First-principles data

With BEEF-vdW, we obtain for Mg6Ga3Si2Ge in C2 a volume of 19.9 Å^3/atom.

Calculations on baddeleyite-type NbNO in P21/c with hybrid DFT (HSE06) yield a calculated lowest direct bandgap of 2.889 eV. Experimentally, NbNO (P21/c) has an optical gap of 2.1 eV (at an unstated temperature, on a film).

With BEEF-vdW, we obtain for SnHgAg2S2Se2 in Fmm2, No. 42 (biaxially strained by -2.4% in the (001) plane) a strain energy Es of 3.810 meV/atom and a mean in-plane normal stress in the tension-positive convention of -0.906 GPa.

With DFT (r2SCAN), we obtain for SrCuO2 in Cmcm (-1% biaxial strain in the (010) plane) (remark: without LO-TO splitting) a highest Γ-point phonon frequency of 583 cm⁻¹. When unstrained SrCuO2 (Cmcm) is measured, the highest zone-centre phonon is 580 cm⁻¹ (single crystal, polarized far-infrared reflectivity fit).

Calculations on Na2KCsTe2 in P4mm, No. 99 with PET-OMat-S (machine-learned potential) yield a frequency of the lowest Γ-point optical mode (negative values denote imaginary frequencies) of 48.69 cm⁻¹.

With hybrid DFT (HSE06), we obtain for MgBe2HgTe4 in P-42m a volume of 27.9 Å^3/atom.

Calculations on W3Mo in Cmcm with DFT (r2SCAN) yield a theoretical density of 16.97 g/cc, a mean distance to the closest neighbouring atom of 2.738 Å, a lattice parameter along the a axis of 6.331 Å, a cell parameter along the b axis of 8.957 Å, a cell length c of 4.470 Å and a d_avg (W site to first-shell neighbours) of 2.825 Å.

Calculations on GaCdSbS in R3m, No. 160 with hybrid DFT (HSE06) yield a lattice parameter along the a axis of 4.267 Å, a cell length c of 20.77 Å, a theoretical density of 5.113 g/cc, a mean distance to the closest neighbouring atom of 2.480 Å and an avg. distance from S to its 4 NNs of 2.550 Å.

Calculations on Pb4CaS5 in I4/m, No. 87 with DFT (r2SCAN) yield a lattice parameter along the a axis of 9.376 Å, a cell length c of 5.925 Å, a theoretical density of 6.561 g/cc, a mean distance to the closest neighbouring atom of 2.893 Å and an avg. distance from S to its 6 NNs of 2.965 Å.

With DFT (PBEsol), we obtain for LaSeO3Cl in P21/m (remark: without LO-TO splitting) a highest Γ-point phonon frequency of 833 cm⁻¹.

Calculations on W2HfSi6 in C222, No. 21 with MS1 yield a volume of 14.1 Å^3/atom.

With hybrid DFT (HSE06), we obtain for Au3Nb in P4/mmm, No. 123 a calculated E_gap of 0.00 eV.

With PET-OMat-S (machine-learned potential), we obtain for ZnIr2La2 in Immm, No. 71 a GH of 23.27 GPa, a VRH Young's modulus of 64.80 GPa, a νH of 0.393, a polycrystalline longitudinal elastic wave velocity vl of 3.482 km/s, a polycrystalline transverse sound velocity of 1.464 km/s and a Debye temperature derived from elastic moduli of 175.2 K.

With hybrid DFT (HSE06), we obtain for full-Heusler FeCo2Si (-2.4% axial strain in the [001] direction) a calculated E_gap of 0.00 eV.

With N12, we obtain for WTi2Mg in P4/mmm, No. 123 a frequency of the lowest Γ-point optical mode (negative values denote imaginary frequencies) of 153.9 cm⁻¹.

Calculations on manganese(II) antimonate in P-31m, No. 162 with DFT (LDA) yield an E_f of -1.67 eV/atom.

Calculations on IrSrNaH6 in F-43m, No. 216 with DFT (LDA) yield a calculated lowest direct bandgap of 3.251 eV.

Calculations on hexagonal zinc(II) sulfide (biaxially strained by +1% in the (10-10) plane) with DFT (r2SCAN) yield a calculated E_gap of 2.66 eV. In the lab, unstrained ZnS (2H, P63mc) shows a band gap of 3.91 eV (2 K, gap at Gamma).

Calculations on CaCu2Zn2B in P4/mmm (on the lattice of CaRu2Zn2B) with vdW-DF-cx yield an average DOS within approximately ±0.2 eV of the Fermi level of 0.264 states/eV per atom.

Calculations on GaCsPH in P3m1, No. 156 with hybrid DFT (HSE06) yield a calculated lowest direct bandgap of 2.329 eV.

With hybrid DFT (HSE06), we obtain for AgScSeTe in R-3m, No. 166 a calculated E_gap of 1.77 eV.

With MACE-MPA-0 (machine-learned potential), we obtain for AlB6N4P3 in R3m (+3% biaxial strain in the (0001) plane, other dimensions held) a strain energy Es of 24.80 meV/atom and a mean in-plane normal stress in the tension-positive convention of 13.79 GPa.

With DFT (PBEsol), we obtain for Cr7Mo in I4/mmm, No. 139 (biaxially strained by +1% in the (001) plane) a volume of 11.9 Å^3/atom.

With DFT (PBEsol), we obtain for CuNi3 in Fmmm an average DOS within approximately ±0.4 eV of the Fermi level of 1.324 states/eV per atom, a spin polarization P close to the Fermi level of -50.43 %, a largest normal-mode wavenumber at the simulation cell's Brillouin-zone center of 308.5 cm⁻¹ and a maximum site-projected spin moment of 0.530 μ_B.